Simulation summary

orthorhombic Co$_3$RuSi$_8$ in Cmmm, #65, 2.5 GPa by GGA-PBE → V/N 13.2 Å³ per atom
rhombohedral CdPbSSe in R3m, #160 by GGA-PBEsol → V/N 23.9 Å³ per atom
orthorhombic Zn$_2$MgO$_3$ in C222$_1$, #20 by AM05 → V/N 12.0 Å³ per atom
trigonal Sn$_4$TiS$_8$Se$_2$ in P3m1, #156 by PBE+D3(BJ) → V/N 22.3 Å³ per atom
Zn3SSeTe in P3m1 by PET-OMat-S (machine-learned potential) → V/N 24.4 Å³ per atom
In3GaAl2N6 in P3m1 by PET-OMat-S (machine-learned potential) → V/N 13.5 Å³ per atom
orthorhombic MgEu$_2$O$_3$ in Immm, #71, -0.8% (010) biaxial strain by MACE-MPA-0 (machine-learned potential) → V/N 14.1 Å³ per atom
Li2MnInF7 in Imma by PBE+U → V/N 13.9 Å³ per atom
tetragonal Zr$_2$PbBaO$_6$ in P4/mmm, #123, 9 GPa by GGA-PBEsol → V/N 13.8 Å³ per atom
orthorhombic SiSe$_2$ in Ibam, #72, +1.5% (100) biaxial strain by PET-OMat-S+D3(BJ) (machine-learned potential) → V/N 27.7 Å³ per atom [experiment: unstrained SiSe2 (Ibam): volume 28.28 Å³/atom (diffraction)]
CuAu-ordered GaInP$_2$ in P$\bar{4}$m2, #115, +1.5% (001) biaxial strain by PET-OMat-S (machine-learned potential) → V/N 23.9 Å³ per atom
HfO2 in Pca21, at 5 GPa by GGA-PBEsol → V/N 10.7 Å³ per atom [experiment: HfO2 (P21/c) at ambient pressure: volume 11.53 Å³/atom (diffraction)]